Computed values

crystal	space group	system	expt.	theory	result
spinel HgCr$_{2}$Se$_{4}$	-	-	saturation moment per atom = 0.806 μB (spinel)	HSEsol	net magnetic moment μ 0.86 μB/atom
Cl2 Hg1	No. 62	geometry from r2SCAN plus rVV10 nonlocal correlation	optical gap = 4.45 eV (300 K, optical absorption edge)	G0W0@PBE	computed band gap 4.82 eV